First-principles data

DFT-PBEsol predicts that HfTaAu(100) in P4/nmm, No. 129 (t_film = 6.9 Å) has a calculated band gap of 0.00 eV.
hybrid DFT (HSE06) gives wurtzite-stannite Cu2MnSiS4 a calculated max. energy gap near E_F of 2.408 eV, a calculated E_gap (HOMO-LUMO) of 2.408 eV and a maximum local spin moment of 4.434 Bohr magnetons. Measurements on it find an ordered moment of 4.1 μB (for Mn, give or take 0.1, at 2 K, by neutron diffraction, on a powder).
hybrid DFT (HSE06) gives Ga4PBi3 in P-43m, No. 215 an electronic DOS in a window of about ±0.4 eV centered on the Fermi energy of 0.046 states/eV per atom.
DFT-PBEsol predicts that Hf4ZrC5 in I4/mmm, No. 139 has an electronic DOS in a window of about ±0.2 eV centered on the Fermi energy of 0.137 states/eV per atom, a polycrystalline shear modulus in the Voigt-Reuss-Hill approximation of 186.4 GPa, an E_Hill of 446.6 GPa, a second-order elastic constant C11 of 487.7 GPa, a second-order elastic constant C12 of 145.7 GPa and a second-order elastic constant C13 of 105.1 GPa.
MACE-MPA-0 (machine-learned potential) gives KScSeS in C2/m, No. 12 a Debye temperature (elastic) of 324.4 K.
DFT (r2SCAN) predicts that PtNiCu6(010) in C2/m, No. 12 (t_film = 9.1 Å) has a mean NN distance of 2.479 Å, a height difference between the highest and lowest nuclei in the film of 7.332 Å and a smallest interatomic separation of 2.444 Å.
DFT (r2SCAN) gives a neutral Zr vacancy (11-fold site) in Zr6ZnSb2 in P31m (27-atom cell) an average nearest-neighbor outward relaxation at the defect site of -0.028 Å and a largest displacement of a host atom of 0.152 Å.
HISS predicts that ZrSb in Cmcm, No. 63 has a calculated band gap of 0.00 eV.
PET-OMat-S (machine-learned potential) predicts that a neutral vacancy on the P sublattice (V_P) (next to 3 Al and 1 In) in InAl5P6 in C222, No. 21 (24-atom supercell, elemental reference states) has a formation enthalpy of 3.20 eV.
DFT-PBEsol predicts that YTaN2O(100) in Pnma, No. 62 (t_film = 8.5 Å) has a CBM depth below vacuum of 3.79 eV.
MACE-MPA-0 (machine-learned potential) predicts that the (001) surface of Sr2Sn in Pnma (15.0 Å film) has a surface energy of 0.45 J m⁻².
hybrid DFT (HSE06) gives B2 MgTb a calculated band gap of 0.00 eV.
HISS gives a Pt dopant on a Pd site (Pt_Pd) in Pd2P in Fm-3m, No. 225 (substituted fraction x = 1/16) an electronic DOS in a window of about ±0.4 eV centered on the Fermi energy of 0.483 states/eV per atom.
DFT (r2SCAN) gives a Cr dopant on a Ge site (Cr_Ge) (6-fold site) in CaGe2O5 in Pbam, No. 55 (substituted fraction x = 1/8) (remark: doubtful) a calculated max. energy gap near E_F of 1.331 eV.
LDA+SOC gives URuB4(010) in Cmmm, No. 65 (t_film = 9.3 Å) an electronic DOS in a window of about ±0.2 eV centered on the Fermi energy of 1.076 states/eV per atom.
PET-MAD-S 1.6 (machine-learned potential) gives Os4Sb4TeS3 in P1 a transverse sound velocity v_t of the polycrystalline aggregate of 3.024 km/s and a Debye temperature (elastic) of 368.4 K.
DFT-PBEsol gives TiTa2Ru5Al2(110) in P4/mmm, No. 123 (t_film = 8.7 Å) an electronic DOS in a window of about ±0.2 eV centered on the Fermi energy of 0.706 states/eV per atom.
DFT (r2SCAN) predicts that FePd2Pt2 in Cm has a net magnetization of 0.94 μ_B/atom.
DFT (r2SCAN) predicts that BaRh6Si4 in P-6m2, No. 187 has an electronic DOS in a window of about ±0.4 eV centered on the Fermi energy of 0.341 states/eV per atom.
HSEsol gives a film, in (11-20) orientation, of Sc2InS (slab thickness of about 9 Å, indexed in the ordered cell, S atoms nearest the surface replaced with Te) a vacuum work function of 3.34 eV.
DFT-PBEsol gives a neutral vacancy on the Ga sublattice (V_Ga) (5-fold site) in Sr2MgGa3Sn4 in C222, No. 21 (30-atom supercell, elemental reference states) a formation enthalpy of 0.09 eV.
DFT-PBEsol gives a Cd dopant on a Hg site (Cd_Hg) in HgZn2Se3 in Cc, No. 9 (substituted fraction x = 1/6) a calculated max. energy gap near E_F of 0.445 eV and a calculated E_gap (HOMO-LUMO) of 0.445 eV.
r²SCAN+rVV10 gives a S dopant on an I site (S_I) in AuI in Cmme, No. 67 (substituted fraction x = 1/16) (remark: doubtful: the moment doesn't fit the electron count, so bands are partly filled on this k-mesh) a calculated max. energy gap near E_F of 1.323 eV and a calculated E_gap (HOMO-LUMO) of 0.000 eV.
DFT (r2SCAN) predicts that a W dopant on a Mo site (W_Mo) in MoN2 in P-6m2, No. 187 (substituted fraction x = 1/12) has a lattice constant a of 2.906 Å, a unit-cell edge length c of 3.877 Å, a mean dopant–neighbour distance over the 6 closest atoms of 2.077 Å and a relative change in volume per atom of 0.063 %.